[r2SCAN+D4] Ti2AlC MAX phase (space group P63/mmc) (remark: without LO-TO splitting): top zone-centre optical mode = 655 cm^-1
[PBE0] MgFe2O4 (space group Imma) (remark: without LO-TO splitting): top zone-centre optical mode = 719 cm^-1
[DFT (PBEsol)] B1 SSr (remark: without LO-TO splitting): top zone-centre optical mode = 184 cm^-1 [experiment: zone-centre TO phonon 185 cm⁻¹]
[revTPSS] scheelite-type BaMoO4 (remark: without LO-TO splitting): top zone-centre optical mode = 881 cm^-1 [experiment: highest zone-centre phonon 892 cm⁻¹ (spontaneous Raman)]
[PET-MAD, harmonic, on a structure that the potential relaxed and DFT didn't] 2H-S2Sn (space group P-3m1, no. 164) (remark: without LO-TO splitting): top zone-centre optical mode = 356 cm^-1 [experiment: highest zone-centre phonon 339 cm⁻¹ (single crystal, room-temperature far-infrared reflectivity)]
[LAK] CuAs2O4 (space group P42/mbc) (remark: without LO-TO splitting): top zone-centre optical mode = 789 cm^-1 [experiment: highest zone-centre phonon 810 cm⁻¹ (micro-Raman)]
[B3LYP] CsCl-type ITl (space group Pm-3m, no. 221) (remark: negative for an imaginary frequency, so the structure is unstable in this method; without LO-TO splitting): top zone-centre optical mode = -21 cm^-1 [experiment: zone-centre TO phonon 53 cm⁻¹ (CsCl type, infrared absorption)]
[revPBE+D3] fluorite CaF2 (remark: without LO-TO splitting): top zone-centre optical mode = 312 cm^-1 [experiment: highest zone-centre phonon 320 cm⁻¹ (fluorite, Raman spectroscopy)]
[DFT (PBE)] alpha-IrLi2O3 (space group C2/m, no. 12) (remark: without LO-TO splitting): top zone-centre optical mode = 651 cm^-1 [experiment: highest zone-centre phonon 640 cm⁻¹ (powder, micro-Raman)]
[MS2] alpha-F2HK (remark: without LO-TO splitting): top zone-centre optical mode = 1270 cm^-1 [experiment: highest zone-centre phonon 1450 cm⁻¹ (infrared absorption between 90 and 293 K)]
[BEEF-vdW] Bi2MnTe4 (space group R-3m, no. 166) (remark: without LO-TO splitting): top zone-centre optical mode = 143 cm^-1
[r2SCAN+D3] zero-dimensional perovskite Br6Cs4Pb (remark: without LO-TO splitting): top zone-centre optical mode = 125 cm^-1 [experiment: Br6Cs4Pb (R-3c): highest zone-centre phonon 126 cm⁻¹ (film, Raman spectroscopy)]
[revTPSS] PbF2 (space group Fm-3m) (remark: without LO-TO splitting): top zone-centre optical mode = 244 cm^-1 [experiment: highest zone-centre phonon 257 cm⁻¹ (300 K, Raman scattering)]
[optB88-vdW] Cr2HgS4 (space group Fd-3m, no. 227) (remark: without LO-TO splitting): top zone-centre optical mode = 370 cm^-1
[revPBE+D3] cubic perovskite O3SrTi (remark: without LO-TO splitting): top zone-centre optical mode = 531 cm^-1 [experiment: highest zone-centre phonon 546.1 cm⁻¹ (cubic perovskite, single crystal, 300 K, FTIR reflectivity)]
[PBEsol, harmonic, on the crystal relaxed again in that] wulfenite (MoO4Pb) (remark: without LO-TO splitting): top zone-centre optical mode = 867 cm^-1 [experiment: highest zone-centre phonon 876 cm⁻¹ (tetragonal wulfenite, powder, Raman spectroscopy)]
[PBEsol, harmonic, on the crystal relaxed again in that] orthorhombic Cs2O4S (remark: without LO-TO splitting): top zone-centre optical mode = 1111 cm^-1
[BLYP] ZnWO4 (space group P2/c) (remark: without LO-TO splitting): top zone-centre optical mode = 844 cm^-1 [experiment: highest zone-centre phonon 906.9 cm⁻¹ (Raman scattering)]
[vdW-DF-cx] antifluorite Mg2Si (remark: without LO-TO splitting): top zone-centre optical mode = 277 cm^-1 [experiment: highest zone-centre phonon 267 cm⁻¹ (at 300 K)]
[HSE06+D3] powellite (CaMoO4) (remark: without LO-TO splitting): top zone-centre optical mode = 936 cm^-1 [experiment: highest zone-centre phonon 877 cm⁻¹ (Raman spectroscopy)]
[PBE+D3] rocksalt CrN (space group Fm-3m, no. 225) (remark: without LO-TO splitting): top zone-centre optical mode = 548 cm^-1 [experiment: CrN (Fm-3m): highest zone-centre phonon 403 cm⁻¹ (film, 300 K, far-infrared ellipsometry)]
[optB88-vdW] zincblende ClCu (remark: without LO-TO splitting): top zone-centre optical mode = 144 cm^-1 [experiment: highest zone-centre phonon 173 cm⁻¹ (single crystal, 80 K, Raman)]
[vdW-DF3-opt2] rocksalt BaSe (space group Fm-3m, no. 225) (remark: without LO-TO splitting): top zone-centre optical mode = 109 cm^-1 [experiment: highest zone-centre phonon 100 cm⁻¹ (infrared reflection TO mode)]